Computed values

Ca2Cu3Ge in P63/mmc, no. 194, Sn_Ge, 1 out of 6; PBEsol; substitution energy: 0.17 eV
In6P5As in C2, no. 5; r2SCAN; computed smallest direct gap: 0.860 eV
RuAl2 in Fddd, no. 70, Sb_Ru, 1 out of 8; r2SCAN; substitution energy: 6.19 eV
Ni2B in Fm-3m, no. 225, (111) face, d_slab = 8.3 Å; r2SCAN+rVV10; surface energy: 2.25 J/m2
V3Cr in Immm, (010) surface, 6.2 Å film; vdW-DF-cx (remark: doubtful: it includes the strain energy of another functional's geometry); surface energy: 3.25 J/m2
ordered In0.625Ga0.375N in Pm, no. 6, Al_In (site 3 of 5), 1 out of 10; r2SCAN; computed widest gap near the Fermi level: 0.746 eV; computed gap between filled and empty levels: 0.746 eV
Ni6In2SnSb in P-6m2, no. 187, (11-20) face, d_slab = 6.2 Å; r2SCAN; surface energy: 1.21 J/m2
Y5Sc3 in P4mm, no. 99, neutral Y_i, supercell size: 32 atoms; PBEsol; density of states within about 0.4 eV of the Fermi level: 1.536 states/eV per atom
GeAs2 in Pbam, sheet, 1 layer; r2SCAN+D3(BJ)-ATM; hole mass (harmonic mean over directions): 0.579 m_e
Na2PbMnCl6 in R3, no. 146, Au_Mn, 1 out of 4; SOGGA (remark: doubtful: the moment doesn't fit the electron count, so bands are partly filled on this k-mesh); net spin moment of the cell: 14.71 μB; largest spin moment on one atom: 4.360 μB
RbAuC2 in P4/mmm, (110) surface, 15.8 Å film; SCAN (remark: doubtful: it includes the strain energy of another functional's geometry); surface energy: 0.16 J/m2
RbBaBr3 in Pmmn, no. 59, (100) face, d_slab = 9.8 Å; HSE06; computed band gap: 4.93 eV
Hf3ZrTi2Ag6 in Cmm2, no. 35; PET-OMat-S (machine-learned potential); formation energy: -0.10 eV/atom
YSc2Sb3 in I4/mmm, (100) surface, 4.2 Å film; PBEsol; electron affinity: 4.05 eV
Ta2Pd9Ga in P4/mmm, no. 123, neutral V_Ta, supercell size: 24 atoms; AM05; density of states within about 0.4 eV of the Fermi level: 0.520 states/eV per atom
RhCu5 in P4/mmm, no. 123, (110) face, d_slab = 5.5 Å; PBEsol; surface energy: 1.99 J/m2
NiBi2F8, Hf_Bi in a sheet, 1 out of 6; r2SCAN (remark: not the ground state); electron affinity: 4.24 eV
AlB2-type MgB2 in P6/mmm, Ta substituting for Mg, 1 in 18; r2SCAN+SOC; substitution energy: -1.90 eV
Ba3NiO4 in R-3c, no. 167, Cu_Ni, 1 out of 4; HSE06; computed gap between filled and empty levels: 2.074 eV; net spin moment of the cell: 7 μB; largest spin moment on one atom: 1.518 μB
InGaAlP3 in Cc, no. 9; r2SCAN+D3(BJ); computed band gap: 1.91 eV
Cu2CdGeS2Te2 in C2, no. 5; r2SCAN; lattice constant a: 12.50 Å; lattice constant b: 5.834 Å; lattice constant c: 5.841 Å
YAlSi in I41md, no. 109; LDA; volume: 19.3 Å³/atom; vs expt.: YAlSi (Cmcm): volume = 19.57 Å³/atom (diffraction)
FeCo4Cu3 in Pmmm; r2SCAN; density of states within about 0.4 eV of the Fermi level: 0.572 states/eV per atom; spin polarisation near the Fermi level: -53.92 %; largest spin moment on one atom: 2.914 μB
Ta3WRu2 in P4/mmm, no. 123, (101) face, d_slab = 9.0 Å; r2SCAN+SOC; work function: 4.26 eV